Calculated properties

## AgMnInTe$_3$ [Cm], 120° spin spiral
HSE06 results
maximum atom-resolved spin moment: 4.380 μ_B
energy relative to the ferromagnetically initialized state: -36.47 meV per Mn atom

## Ba$_4$ZrSn$_2$RuO$_{12}$ [R$\bar{3}$m]
BEEF-vdW results
maximum atom-resolved spin moment: 1.416 μ_B

## TiTe5 [Cmmm]
PBEsol+SOC results
maximum atom-resolved spin moment: 0.696 μ_B
maximum on-site orbital magnetic moment (absolute value): 0.021 μ_B

## Na2CoF2Cl2 [C2/m], spins up-up-down-down
WC+U results
maximum atom-resolved spin moment: 2.637 μ_B

## FeIr$_2$ [P$\bar{3}$m1], FM configuration
BEEF-vdW results
maximum atom-resolved spin moment: 2.633 μ_B

## Ag$_2$Cr$_3$NbS$_8$ [R$\bar{3}$m], FM configuration
HSE06 results
maximum atom-resolved spin moment: 3.027 μ_B

## CuFeCl$_3$I [P1]
LDA results
remark: not the ground state
maximum atom-resolved spin moment: 3.519 μ_B

## Li$_2$MnSiSe$_4$ [I$\bar{4}$2m], +2.25% equibiaxial strain in (001)
PBEsol+SOC results
maximum atom-resolved spin moment: 4.297 μ_B
maximum on-site orbital magnetic moment (absolute value): 0.019 μ_B

## C$_{14}$H$_8$Fe$_2$N$_6$O$_4$S$_4$ [P$\bar{1}$], at 6 GPa
DD-RSH-CAM results
maximum atom-resolved spin moment: 3.674 μ_B

## TiNb$_2$Mn$_3$ [P4/mmm], under uniaxial strain of +2.4% in the [001] direction
PBEsol results
maximum atom-resolved spin moment: 0.000 μ_B
energy difference ΔE with respect to the unstrained lattice: 7.886 meV atom⁻¹
tension-positive uniaxial stress: 8.109 GPa

## C$_{10}$H$_{22}$MnN$_4$O$_{16}$P$_4$ [P$\bar{1}$], at 5 GPa
rVV10 results
maximum atom-resolved spin moment: 4.267 μ_B

## Ca$_2$NiO$_4$ [I4/mmm], spins antiparallel between neighbouring (101) planes
HSE06 results
remark: doubtful: the run may have ended in a false, metastable or unconverged electronic or spin state
maximum atom-resolved spin moment: 0.022 μ_B

## Na2LiFeH6 [P-3m1], spins parallel
HSE06 results
maximum atom-resolved spin moment: 1.124 μ_B

## Cu2ZnO4 [Fd-3m]
r2SCAN results
maximum atom-resolved spin moment: 0.952 μ_B

## Cs$_2$NpBr$_6$ [Fm$\bar{3}$m]
PBEsol+SOC results
maximum atom-resolved spin moment: 2.811 μ_B
maximum on-site orbital magnetic moment (absolute value): 3.893 μ_B

## YCr$_2$AlO$_6$ [R3]
r2SCAN+rVV10 results
maximum atom-resolved spin moment: 2.572 μ_B

## NpPd$_2$Si$_2$ [I4/mmm]
rMS-RPBEl results
maximum atom-resolved spin moment: 3.628 μ_B

## V$_2$MoS$_2$Se$_4$ [P3m1]
HSEsol results
maximum atom-resolved spin moment: 1.202 μ_B

## FeBi$_2$F$_8$ [C2/m], +1.5% equibiaxial strain in (001)
PBEsol results
maximum atom-resolved spin moment: 3.436 μ_B
energy difference ΔE with respect to the unstrained lattice: 2.052 meV atom⁻¹
average of the two in-plane principal stresses (tension taken as positive): 1.489 GPa

## CrSBr [Pmmn]
HSE06 results
maximum atom-resolved spin moment: 2.857 μ_B
measured: ordered moment = 3.09 μB (orthorhombic FeOCl-type, for Cr, 1.8 K, neutron powder diffraction)

## PbVS3 [Cmc21], spins ferromagnetic
LC-ωPBE results
maximum atom-resolved spin moment: 1.088 μ_B

## Co$_2$PdSiO$_4$ [Fmm2], -1.5% equibiaxial strain in (001)
HSE06 results
maximum atom-resolved spin moment: 2.623 μ_B

## MoSbF$_6$ [R$\bar{3}$]
r2SCAN results
maximum atom-resolved spin moment: 2.587 μ_B

## TaMnIr$_6$ [P4/mmm], FM configuration
LDA results
maximum atom-resolved spin moment: 2.725 μ_B

## Sr$_2$CoZnO$_2$S$_2$ [P3m1]
PBEsol results
maximum atom-resolved spin moment: 2.240 μ_B

## CsErCdTe$_3$ [Cmcm], +1.5% [001] uniaxial strain, lateral dimensions fixed
HSE06 results
maximum atom-resolved spin moment: 3.004 μ_B

## Sr$_2$NiTeO$_6$ [Immm], collinear up-up-down state
HSE06 results
maximum atom-resolved spin moment: 1.724 μ_B
energy relative to the FM-initialized state: -31.68 meV per Ni atom

## Sr$_2$UCu$_2$S$_5$ [C2/m], applied [001]–[010] shear of +4.5%
PBEsol results
maximum atom-resolved spin moment: 1.949 μ_B
energy difference ΔE with respect to the unstrained lattice: 4.051 meV atom⁻¹
shearing stress: 1.380 GPa

## TiMoTaO$_6$ [P$\bar{3}$1c], +3% [11$\bar{2}$0] uniaxial strain, lateral dimensions fixed
PBEsol results
maximum atom-resolved spin moment: 2.159 μ_B
energy difference ΔE with respect to the unstrained lattice: 11.20 meV atom⁻¹
tension-positive uniaxial stress: 11.12 GPa

## Ca2MnO3 [Immm]
PBEsol results
maximum atom-resolved spin moment: 4.096 μ_B

## C$_8$H$_{28}$F$_{10}$N$_4$O$_2$Ti$_2$ [P2$_1$/c], at 2.5 GPa
r2SCAN results
remark: not the ground state
maximum atom-resolved spin moment: 0.704 μ_B

## ilmenite nickel(II) titanate, under uniaxial strain of +2% in the [0001] direction
PBEsol results
maximum atom-resolved spin moment: 1.492 μ_B
energy difference ΔE with respect to the unstrained lattice: 2.354 meV atom⁻¹
tension-positive uniaxial stress: 4.061 GPa
measured: unstrained NiTiO3 (R-3): ordered moment = 2.3 μB (for Ni, neutron diffraction)